When La4IrO7 (space group C2/m) is calculated with DFT-r2SCAN, the V/N is 15.5 Å3/atom.
We ran DFT-r2SCAN on CsYZnTe3 (space group Cmcm) and found that its V/N is 36.9 Å3/atom. Experiment gives it a volume of 35.46 Å³/atom (153 K, diffraction).
When Cu2ZnSiSe4 (space group I-42m) is calculated with DFT-r2SCAN, the V/N is 21.1 Å3/atom.
When CdGaAsS (space group R3m) is calculated with HSE06+D3, the V/N is 23.1 Å3/atom.
We ran DFT-HSE06 on BaSiO3 (space group R-3m) and found that its V/N is 11.8 Å3/atom.
When BaGa2O3S (space group Imm2) is calculated with r2SCANh, the V/N is 17.4 Å3/atom.
We ran r2SCAN+rVV10 on Bi4GaTe7 (space group P-3m1) and found that its V/N is 33.2 Å3/atom.
We ran DFT-HSE06 on AlSiP (space group R3m) and found that its V/N is 20.5 Å3/atom.